Computed values

| formula | symmetry | system | functional | remark | result | measured |
|---|---|---|---|---|---|---|
| trigonal Se | - | - | MACE-MPA-0+D3(BJ) (machine-learned potential) | without LO-TO splitting | highest optical phonon frequency at Γ 206 cm⁻¹ | highest zone-centre phonon = 237 cm⁻¹ (trigonal, A1 mode, Raman scattering) |
| BiAg6Au2 | Immm | - | r2SCAN | - | formation energy per atom 0.03 eV/atom | - |
| Pt2CuZn | Fm-3m | - | TM | - | atomic volume 13.5 Å³/atom | - |
| Ge2ZrSnO6 | P4/mmm | - | PBEsol | - | lowest zone-center optical phonon frequency (negative if imaginary) -235.2 cm⁻¹; energy at which optical absorption first reaches 10 per micrometre 2.663 eV; R(589 nm) 29.23 %; refractive index at 589 nm 3.349; absorption index k at 589 nm 0.118; refractive index at 193 nm 1.561 | - |
| CoFeSi | P3m1 | - | PET-OMat-S (machine-learned potential) | - | atomic volume 10.9 Å³/atom | - |
| ordered Ta0.5Nb0.5Ir3 | P-6m2 | under biaxial strain of +1.5% in the (0001) plane | r2SCAN | - | lattice strain perpendicular to the (0001) planes -0.828 % | - |
| TiMn2Fe5 | I4/mmm | +3% biaxial strain in the (001) plane | r2SCAN+rVV10 | doubtful | theoretical energy gap 0.00 eV | - |
| Hg6Mg2Sr | Immm | - | HSE06 | - | theoretical energy gap 0.00 eV | - |
| CuPS3 | P42/mnm | P = 3 GPa | HSE06 | - | theoretical minimum vertical band gap 2.452 eV; direction-averaged hole mass mh (harmonic mean) 1.244 m_e | CuPS3 (P42/mnm) at ambient pressure: band gap = 2.2 eV (298 K, UV-vis diffuse reflectance) |
| HgMg4Se2Te3 | R3m | +1.6% uniaxial strain along [11-20] | PBEsol | - | direction-averaged hole mass mh (harmonic mean) 0.226 m_e; energy difference ΔE with respect to the unstrained lattice 0.890 meV per atom; stress along the uniaxial loading direction (positive for tension) 0.583 GPa | - |
| NbTaSrBa3O9 | P3m1 | - | evGW@r2SCAN | - | theoretical energy gap 5.55 eV | - |
| Co6Zn2CdSi3 | Cmmm | - | PBEsol+DMFT | - | largest screened d-shell local moment in the paramagnetic phase 0.164 μ_B; max. instantaneous d moment 1.319 μ_B; m*/m_band 1.423 | - |
| Ga2TeSe | P-6m2 | - | HSE06+D3 | - | theoretical minimum vertical band gap 1.022 eV | GaTe0.5Se0.5 (alloy, monoclinic, C2/m): band gap = 1.8 eV (nanostructure, photoluminescence) |
| Nb5W | P4/mmm | - | MACE-MPA-0 (machine-learned potential) | - | lowest zone-center optical phonon frequency (negative if imaginary) 53.46 cm⁻¹ | - |
| B2 AlNi | - | - | r2SCAN | - | mean density of states in a window of roughly ±0.2 eV centred on EF 0.399 states/eV per atom; mean magnitude of the group velocity on the Fermi surface 7.578 10⁵ m/s | - |
| Ba4TiSn2RuO12 | R-3m | - | PBEsol | - | direction-averaged hole mass mh (harmonic mean) 2.624 m_e; highest spin moment of any atom 1.362 μ_B | - |